Computed values

| Formula | Space group | Case | experiment | Theory | Remark | Result |
|---|---|---|---|---|---|---|
| tetragonal CuGeP2 | I-42d, No. 122 | +2% biaxial strain in the (001) plane, other dimensions held | - | DFT-PBEsol | - | N(E) within ~0.2 eV of EF 0.503 states/eV per atom; ΔE vs. the undeformed cell 8.736 meV atom⁻¹; average of the two in-plane principal stresses (tension taken as positive) 3.642 GPa |
| tetragonal HgHf2Ti | P4/mmm, No. 123 | - | - | DFT-PBEsol | - | bulk modulus B0 120 GPa |
| hexagonal AlCd | P-6m2, No. 187 | 3 + 3 superlattice | - | DFT-PBEsol | - | N(E) within ~0.4 eV of EF 0.381 states/eV per atom |
| ZnGaAlS3O | P1 | - | - | DFT-PBEsol | - | mean electronic dielectric constant ε∞ 5.321; static refractive index n(0) averaged over directions 2.307 |
| monoclinic AlNbO4 | - | - | - | DFT (LDA) | - | theoretical lowest direct bandgap 4.027 eV |
| InGa2N2As | P3m1 | at 10 GPa | - | DFT-r2SCAN | - | N(E) within ~0.2 eV of EF 0.071 states/eV per atom |
| trigonal LiYS2 | P-3m1, No. 164 | - | - | SOGGA | - | volume 20 A^3/atom |
| hexagonal Zn4InGaO7 | P63/mmc, No. 194 | -3.6% biaxial strain in the (11-20) plane | - | r²SCAN+D3(BJ) | - | mean electronic dielectric constant ε∞ 4.114; static refractive index n(0) averaged over directions 2.028 |
| monoclinic ZrSSe | P21/m, No. 11 | - | - | HSE06+D3 | - | theoretical lowest direct bandgap 1.524 eV; energy relative to the P3m1 phase 0.45 meV atom⁻¹ |
| rhombohedral W2NiAl3 | R-3m, No. 166 | -3% uniaxial strain along [0001] | - | DFT-r2SCAN | - | volume 13 A^3/atom |
| trigonal InB3P2As2 | P3m1, No. 156 | - | - | DFT-r2SCAN | - | volume 16 A^3/atom |
| NaCl-type GaTe | - | - | GaTe (monoclinic, C2/m): density 5.44 g/cm³ | DFT-r2SCAN | - | mass density 6.519 g/cm^3; ⟨dNN⟩ 2.929 Å; lattice parameter along the a axis 5.858 Å; average of the 6 shortest interatomic distances from the Ga site 2.929 Å |
| Zn2SiO4-III | - | -1% biaxial strain in the (010) plane | unstrained Zn2SiO4 (willemite, R-3): band gap 5.4 eV | DFT-HSE06 | - | theoretical electronic band gap 4.7 eV |
| cubic Ba2TlNbO6 | Fm-3m, No. 225 | - | - | DFT-PBEsol | - | theoretical electronic band gap 2.4 eV |
| MgScAu2 | Fm-3m | - | - | DFT (LDA) | - | volume 17 A^3/atom |
| monoclinic Ba2MgInAu4Zn4 | C2/m, No. 12 | - | - | DFT-PBEsol | - | volume 22 A^3/atom |
| monoclinic PbNb2O6 | C2/m, No. 12 | - | PbNb2O6 (R3m): volume 13.62 Å³/atom (diffraction) | SevenNet-l3i5 (machine-learned potential) | - | volume 15 A^3/atom |
| L12 ZrRh3 | Pm-3m | - | - | DFT-PBEsol | without LO-TO splitting | maximum zone-center phonon frequency (no LO-TO splitting) 216 cm^-1 |
| orthorhombic SrNiSi3 | Fmm2, No. 42 | - | - | DFT-HSE06 | - | volume 17 A^3/atom |
| zinc-blende BP | F-43m | - | volume 11.77 Å³/atom (diffraction) | PET-OMat-S (machine-learned potential) | - | volume 12 A^3/atom |
| monoclinic ordered Cs0.5Rb0.5KAuSb | Pm, No. 6 | -0.5% biaxial strain in the (001) plane | - | DFT-PBEsol | doubtful | static relative permittivity 14 |
| Hf2ZrGa3Al6 | Fmmm | - | - | DFT-PBEsol | - | longitudinal wave speed cL in a polycrystal 5.864 km/s; isotropic aggregate VS 3.622 km/s; θD^el 462.9 K |
| rhombohedral KRhTe2 | R-3m, No. 166 | - | - | DFT-HSE06 | without LO-TO splitting | maximum zone-center phonon frequency (no LO-TO splitting) 209 cm^-1 |
| orthorhombic Cu2SiS3 | Cmc21, No. 36 | -2% uniaxial strain along [100] | unstrained Cu2SiS3 (phase not stated): band gap 2.56 eV | DFT (LDA) | - | theoretical electronic band gap 1.1 eV |